Computed values

compound  symmetry  functional  volume per atom [Å3/atom]  measured
NiInGe  Pnma, #62  r²SCAN  16.8  -
Nb₃Fe₃B  Fd3̄m, #227  r²SCAN  14.0  -
CoSc₂VN₄  P1, #1  r²SCAN  10.4  -
Zr₂WB₄N  R3̄m, #166  r²SCAN  10.1  -
β-TeO2  Pbca  r²SCAN  15.9  volume = 15.36 Å³/atom (diffraction)
BaGeO₂(SO₄)  P1̄, #2  r²SCAN  14.8  -
GeNbO4  R-3m  r²SCAN  12.2  -
Ba3Y2Ir2O12  Pn-3m  r²SCAN  15.1  -
CdTi₂Se₄  C2/m, #12  r²SCAN  22.0  -
L21 Rh₂MnSi  -  r²SCAN  13.2  -
BaCa₂MnPHF₄  R3m, #160  r²SCAN  17.3  -
L12 NiPd₃  -  r²SCAN  14.0  -